DFT results

Within DD-PBE0, Ca<sub>2</sub>HgZnS<sub>4</sub> (R3m, No. 160) is found to have a calculated smallest direct gap of 2.361 eV. Within HSE06 hybrid DFT, AlNb<sub>2</sub>C<sub>2</sub> (Immm, No. 71) (remark: without LO-TO splitting) is found to have a highest zone-center phonon frequency of 645 cm-1. Fe<sub>2</sub>CoGe (P4/mmm, No. 123) (biaxial ε<sub>∥</sub> = +0.5%, (100) plane) was studied in DFT (PBEsol), where its net magnetic moment equals 1.27 μB/atom. Experimentally, unstrained Fe2CoGe (F-43m) has a saturation moment per atom of 1.35 μB (polycrystal, 5 K, SQUID magnetometry at 5 T). Within r²SCAN+rVV10, MnRh (Pm-3m, No. 221) (biaxial ε<sub>∥</sub> = +2.4%, (110) plane) is found to have a density of states within about 0.2 eV of the Fermi level of 0.919 states/eV per atom, a mean Fermi velocity of 3.737 10⁵ m/s, a spin polarisation near the Fermi level of 63.16 %, a largest spin moment on one atom of 3.758 μB, an energy relative to the unstrained cell of 15.78 meV/atom and a mean in-plane stress, positive in tension of 6.993 GPa. Experiment gives unstrained MnRh (tetragonal CuAu (L1_0) type, P4/mmm) an ordered moment of 2.3 μB (for Mn, 77 K, neutron diffraction). Within RPA@r²SCAN, SrCoO<sub>6</sub>I (P312, No. 149) is found to have a formation energy of -1.38 eV/atom. Within DFT-LDA, HgZn<sub>3</sub>S<sub>4</sub> (P-4m2, No. 115) is found to have a volume of 19.9 Å³/atom. Ir<sub>4</sub>As<sub>4</sub>TeSe<sub>3</sub> (R3, No. 146) was studied in TPSS (remark: doubtful: it includes the strain energy of another functional's geometry), where its formation energy equals -0.43 eV/atom. beta-Cr2N (P-31m) was studied in HSE06 hybrid DFT, where its calculated band gap equals 0.00 eV. In the lab, it shows a band gap of 0 eV (metallic, no gap).